DFT results

N12 run on CaLaCu2Si4 (#38) finished: volume = 17.2 Å³ per atom
PBEsol run on Ti2NbVO8 (#10) finished: volume = 10.6 Å³ per atom
r2SCAN run on LaBiS (#129) finished: volume = 28.2 Å³ per atom
LDA run on TiTaCo6 (#225) finished: volume = 11.0 Å³ per atom
rVV10 run on C2MgN2Se2 (#14), at 1.5 GPa finished: volume = 18.1 Å³ per atom
SevenNet-0 (machine-learned potential) run on Zn2HfSiO6 (#146) finished: volume = 10.5 Å³ per atom
PBEsol run on Hg4Se3Te (R3m) finished: volume = 30.3 Å³ per atom
r2SCAN run on L12 Ag3In finished: volume = 18.4 Å³ per atom; vs observed: volume = 17.79 Å³/atom (diffraction)
rev-vdW-DF2 run on B1 HfN finished: volume = 11.4 Å³ per atom; vs observed: volume = 11.53 Å³/atom (diffraction)
PET-OMat-S (machine-learned potential) run on CaYSe2 (#74) finished: volume = 24.9 Å³ per atom
r2SCAN run on LiLa2FeO6 (R-3), +0.75% uniaxial strain along [0001] (remark: not the ground state) finished: volume = 11.2 Å³ per atom
r2SCAN+D3(BJ) run on NaNCO (R-3) finished: volume = 17.1 Å³ per atom